DFT results

HfGeSi2O8 [Pmmm], under 5 GPa pressure by r2SCAN meta-GGA -> lattice constant a 2.845 Å, lattice constant b 6.253 Å, lattice constant c 6.262 Å, density 6.488 g/cm³, mean distance to the nearest neighbour 1.829 Å, shortest distance from O to its first shell of neighbours 1.784 Å
Sn2PdCu2Ag3 [R3m] by DFT (PBEsol) -> lattice constant a 4.525 Å, lattice constant c 22.28 Å, density 10.02 g/cm³, mean distance to the nearest neighbour 2.749 Å
YInGa4N6 [Cm], +2.4% biaxial strain in the (010) plane by DFT (PBE) -> lattice constant a 6.002 Å, lattice constant b 9.997 Å, lattice constant c 5.483 Å, density 5.720 g/cm³, mean distance to the nearest neighbour 2.028 Å, shortest distance from Y to its first shell of neighbours 2.268 Å
AuCsSe [Cmcm], uniaxial strain ε = +3.6% along [100] by DFT (PBE) -> lattice constant a 7.622 Å, lattice constant b 8.741 Å, lattice constant c 7.330 Å, density 5.561 g/cm³, mean distance to the nearest neighbour 2.853 Å, shortest distance from Se to its first shell of neighbours 2.452 Å [expt.: AuCsSe (Cmcm): a = 7.165, b = 8.625, c = 6.862 Å (diffraction, on the paper's own axes)]
AlCoRuNb [P4mm], -2.4% equibiaxial strain in (001) by DFT (PBEsol) -> lattice constant a 2.986 Å, lattice constant c 5.975 Å, density 8.722 g/cm³, mean distance to the nearest neighbour 2.555 Å, shortest distance from Co to its first shell of neighbours 2.526 Å, strain normal to the (001) plane 2.846 %
BeCd3S3Se [R3m] by r2SCAN meta-GGA -> lattice constant a 8.007 Å, lattice constant c 9.935 Å, density 4.708 g/cm³, mean distance to the nearest neighbour 2.313 Å, shortest distance from Be to its first shell of neighbours 2.151 Å, longest distance from Be to its first shell of neighbours 2.292 Å
Ni2Co3Si10 [R-3m] by r2SCAN meta-GGA -> lattice constant a 3.765 Å, lattice constant c 46.32 Å, density 5.038 g/cm³, mean distance to the nearest neighbour 2.279 Å, shortest distance from Co to its first shell of neighbours 2.240 Å, longest distance from Co to its first shell of neighbours 2.327 Å
TiZrSiGe [Pmmm] by r2SCAN meta-GGA -> lattice constant a 3.792 Å, lattice constant b 3.803 Å, lattice constant c 4.750 Å, density 5.815 g/cm³, mean distance to the nearest neighbour 2.685 Å
Al4Ga4Mn4Sc [I4/mmm] by DFT (PBE) -> lattice constant a 8.653 Å, lattice constant c 5.190 Å
Cd3SeTe2 [I-4m2] by DFT (PBEsol) -> lattice constant a 4.507 Å, lattice constant c 18.98 Å, density 5.782 g/cm³, mean distance to the nearest neighbour 2.734 Å, shortest distance from Se to its first shell of neighbours 2.670 Å, longest distance from Se to its first shell of neighbours 2.670 Å
NbMoReWS8 [Pmm2] by r²SCAN+D3(BJ) -> lattice constant a 3.237 Å, lattice constant b 11.97 Å, lattice constant c 5.548 Å, density 6.300 g/cm³, mean distance to the nearest neighbour 2.402 Å
Al6AuPtLa2 [Cm], under 4 GPa pressure by DFT (PBEsol) -> lattice constant a 11.50 Å, lattice constant b 4.278 Å, lattice constant c 8.568 Å, density 7.064 g/cm³, mean distance to the nearest neighbour 2.601 Å, shortest distance from Au to its first shell of neighbours 2.463 Å